Zn2Cd3S3Se2 in Imm2 | MACE-MPA-0 (machine-learned potential) | volume: 25.1 Å³/atom
NbCoNiAl in F-43m | LDA | calculated band gap: 0.00 eV
TiNiSi3 in Cmmm | GGA-PBEsol | volume: 14.0 Å³/atom
C18H12AuS12 in P-1 | r2SCAN+D3(BJ) | volume: 12.7 Å³/atom; vs measured: volume 12.71 Å³/atom (9 K, diffraction)
CoNiInSb in Pmma | GGA-PBEsol | lowest optical phonon at the zone centre (negative if imaginary): 64.30 cm⁻¹
cubic perovskite SrSnO3, +3% biaxial strain in the (111) plane, other dimensions held | GGA-PBEsol | energy relative to the unstrained cell: 25.26 meV/atom | mean in-plane stress, positive in tension: 9.667 GPa
MgLa3Ce3Sn in P-4m2 | SevenNet-l3i5 (machine-learned potential) | volume: 30.3 Å³/atom
orthorhombic ZnSiN2 | TM (remark: doubtful: it includes the strain energy of another functional's geometry) | energy of formation: -0.86 eV/atom
RuCo2Ni in Cm, +4.5% biaxial strain in the (010) plane | PET-OMat-S (machine-learned potential) | energy relative to the unstrained cell: 48.78 meV/atom | mean in-plane stress, positive in tension: 14.20 GPa
TaRhNi4 in F-43m | HSE | calculated band gap: 0.00 eV
NbWS2Se2 in Pm | rev-vdW-DF2 | density of states within about 0.4 eV of the Fermi level: 0.399 states/eV per atom
Gd4BiSbS4 in P4/mmm | MACE-MPA-0 (machine-learned potential) | energy of formation: -1.32 eV/atom
Fe2Se3O12 in P2_1/c | HISS (remark: not the ground state) | calculated band gap: 4.91 eV
Nb2Mo5W5 in P2/c, +1% biaxial strain in the (001) plane | HSE | calculated band gap: 0.00 eV
Ti5Co6Ni in Immm, at 4.5 GPa | TPSS | density of states within about 0.4 eV of the Fermi level: 0.789 states/eV per atom
Ti2V2Si2C in Cm, at 6 GPa | r²SCAN | volume: 12.8 Å³/atom
CsNpAgS3 in Cmcm, +2.4% biaxial strain in the (001) plane | HSE | largest spin moment on one atom: 2.937 μB
In7AlSb8 in Pmm2, -1.5% uniaxial strain along [001] | GGA-PBEsol | volume: 26.0 Å³/atom
In in Fm-3m | r2SCAN+D3(BJ) | density of states within about 0.2 eV of the Fermi level: 0.410 states/eV per atom | mean Fermi velocity: 15.83 10⁵ m/s | energy relative to the I4/mmm structure: 2.49 meV/atom
Sc3Ni2Cd in P4/mmm | GGA-PBEsol | density of states within about 0.2 eV of the Fermi level: 0.749 states/eV per atom | shear modulus (Hill average): 35.95 GPa | Young's modulus (Hill average): 96.00 GPa | elastic constant C13: 82.13 GPa | elastic constant C33: 115.0 GPa | elastic constant C44: 54.06 GPa
In2PbZnCl6 in R-3 | HSE | calculated band gap: 3.44 eV
SmNiSi in I4_1md | r²SCAN | volume: 19.3 Å³/atom
Ba2UMgS6 in Fm-3m | r²SCAN | hole mass (harmonic mean over directions): 0.671 m_e
RhSeSO8 in Cm, at 8 GPa | rev-vdW-DF2 | longest distance from O to its first shell of neighbours: 1.980 Å | change in volume: -18.71 %